Compound  Space group  System  measured  Method  Remark  Result
In2PSb  C222  on the lattice of In2AsSb  -  PBEsol  -  density of states within about 0.2 eV of the Fermi level 0.442 states/eV per atom; mean Fermi velocity 8.866 10⁵ m/s
CoPd  R-3m  +1.5% uniaxial strain along [0001]  unstrained CoPd (alloy, Fm-3m): ordered moment 2 μB (for Co, neutron diffuse scattering)  PBEsol  -  density of states within about 0.2 eV of the Fermi level 1.166 states/eV per atom; mean Fermi velocity 3.412 10⁵ m/s; spin polarisation near the Fermi level -73.77 %; largest spin moment on one atom 1.972 μB
monoclinic RbYAl8  C2/m, monoclinic  (010) plane strained biaxially by +1.5%  -  LDA  -  density of states within about 0.2 eV of the Fermi level 0.290 states/eV per atom; energy relative to the unstrained cell 3.445 meV/atom; mean in-plane stress, positive in tension 1.708 GPa
alpha-diplatinum silicide  -  -  -  PBEsol+SOC  -  density of states within about 0.2 eV of the Fermi level 0.256 states/eV per atom; mean Fermi velocity 9.591 10⁵ m/s
hexagonal LaRu3Si2  P6/mmm, hexagonal  using the ThRu3Si2 cell parameters  -  SCAN  -  density of states within about 0.2 eV of the Fermi level 0.847 states/eV per atom
hexagonal niobium(IV) carbide (NbC)  P63/mmc, hexagonal  -  -  PBE  -  density of states within about 0.2 eV of the Fermi level 0.468 states/eV per atom; mean Fermi velocity 5.770 10⁵ m/s
Pd2GeSi  Pmc21  +1.8% shear strain between [001] and [100]  -  revPBE  -  density of states within about 0.2 eV of the Fermi level 0.283 states/eV per atom
tetragonal RuCoSnAl  P4mm, tetragonal  (001) plane strained biaxially by +1%  -  PBEsol  -  density of states within about 0.2 eV of the Fermi level 0.404 states/eV per atom; spin polarisation near the Fermi level -9.34 %; largest spin moment on one atom 0.395 μB; energy relative to the unstrained cell 2.857 meV/atom; mean in-plane stress, positive in tension 3.318 GPa
ordered Hf0.5Ti0.5SeTe  -  2D form, uniaxial strain εxx = +1%, x ∥ shortest lattice vector  -  PBE  doubtful  density of states within about 0.2 eV of the Fermi level 0.276 states/eV per atom
cubic perovskite barium ruthenate  Pm-3m, cubic  -  -  PBEsol  -  density of states within about 0.2 eV of the Fermi level 0.612 states/eV per atom; spin polarisation near the Fermi level 4.08 %; largest spin moment on one atom 0.968 μB
rhombohedral PtAuIn2Ge2  R-3m, rhombohedral  using the PtAuHg2Ge2 cell parameters  -  PBE  -  density of states within about 0.2 eV of the Fermi level 0.390 states/eV per atom
SrVO3  Pm-3m  on the lattice of SrMoO3  -  revTPSS  -  density of states within about 0.2 eV of the Fermi level 0.354 states/eV per atom; spin polarisation near the Fermi level 87.34 %; largest spin moment on one atom 0.981 μB
cubic Laves phase LaMg2  -  -  -  rSCAN  -  density of states within about 0.2 eV of the Fermi level 0.793 states/eV per atom
trigonal ordered Ge0.5Si2Sn0.5C2  P3m1, trigonal  (10-10) plane strained biaxially by +1%  -  GFN1-xTB (tight binding)  -  density of states within about 0.2 eV of the Fermi level 0.176 states/eV per atom; energy relative to the unstrained cell 3.038 meV/atom; mean in-plane stress, positive in tension 3.180 GPa
orthorhombic NbW3C2N2  Pmm2, orthorhombic  -  -  LDA  -  density of states within about 0.2 eV of the Fermi level 0.209 states/eV per atom
tetragonal NaLaMn2O6  P4/mmm, tetragonal  spin-unpolarized  -  PBE  -  density of states within about 0.2 eV of the Fermi level 0.755 states/eV per atom
monoclinic Ni3GeO4  Cm, monoclinic  -  -  r2SCAN+rVV10  -  density of states within about 0.2 eV of the Fermi level 0.295 states/eV per atom; spin polarisation near the Fermi level -12.60 %; largest spin moment on one atom 1.636 μB
Mo2Co  Fm-3m  at 4 GPa  -  PBEsol  -  density of states within about 0.2 eV of the Fermi level 1.261 states/eV per atom
ZrTiSi2  P21/m  -  -  PBEsol  -  density of states within about 0.2 eV of the Fermi level 0.297 states/eV per atom
trigonal Ga2AlN2As  P3m1, trigonal  +3.6% strain applied along the [11-20] axis  -  PBE  -  density of states within about 0.2 eV of the Fermi level 0.119 states/eV per atom; energy relative to the unstrained cell 7.039 meV/atom; uniaxial stress, positive in tension 4.670 GPa
trigonal WV3As4  P-3m1, trigonal  -  -  PBE  -  density of states within about 0.2 eV of the Fermi level 0.536 states/eV per atom
tetragonal Zr2TiMoN4  I-4m2, tetragonal  (001) plane strained biaxially by -2%  -  PBEsol  -  density of states within about 0.2 eV of the Fermi level 0.524 states/eV per atom; energy relative to the unstrained cell 19.86 meV/atom; mean in-plane stress, positive in tension -15.62 GPa
monoclinic W3Ta  P2/m, monoclinic  -  -  r2SCAN  -  density of states within about 0.2 eV of the Fermi level 0.326 states/eV per atom; mean Fermi velocity 7.683 10⁵ m/s
MnS  P63/mmc  at 7.5 GPa  MnS (α, Fm-3m) at ambient pressure: ordered moment 5 μB (for Mn, low temperature, neutron diffraction)  TPSS  -  density of states within about 0.2 eV of the Fermi level 0.390 states/eV per atom; mean Fermi velocity 2.729 10⁵ m/s; largest spin moment on one atom 2.476 μB
rhombohedral TiTaC2  R-3m, rhombohedral  -  -  RPBE  -  density of states within about 0.2 eV of the Fermi level 0.293 states/eV per atom; mean Fermi velocity 6.860 10⁵ m/s
trigonal HfPt2Se6  P-3m1, trigonal  -  -  PBEsol  -  density of states within about 0.2 eV of the Fermi level 0.138 states/eV per atom
perovskite MgCNi3  -  -  -  PBE+SOC  -  density of states within about 0.2 eV of the Fermi level 0.877 states/eV per atom
rutile vanadium dioxide  P42/mnm, tetragonal  uniaxial [001] strain of +2%, laterally clamped  -  r2SCAN+rVV10  -  density of states within about 0.2 eV of the Fermi level 0.469 states/eV per atom; spin polarisation near the Fermi level 100 %; largest spin moment on one atom 1.127 μB
orthorhombic Au4CuIn2Sn  Pmm2, orthorhombic  -  -  LDA  -  density of states within about 0.2 eV of the Fermi level 0.344 states/eV per atom
orthorhombic ordered Hf0.25Ti0.75Si  Pmmm, orthorhombic  -  -  LDA  -  density of states within about 0.2 eV of the Fermi level 0.535 states/eV per atom
rhombohedral BFO  -  uniaxial [0001] strain of +3%, laterally clamped  unstrained BiFeO3 (R3c): ordered moment 3.75 μB (for Fe)  PBEsol  not the ground state  density of states within about 0.2 eV of the Fermi level 0.631 states/eV per atom; spin polarisation near the Fermi level -58.42 %; largest spin moment on one atom 2.923 μB
tetragonal VTaC2  P4/mmm, tetragonal  -  -  PBE  -  density of states within about 0.2 eV of the Fermi level 0.507 states/eV per atom; mean Fermi velocity 5.154 10⁵ m/s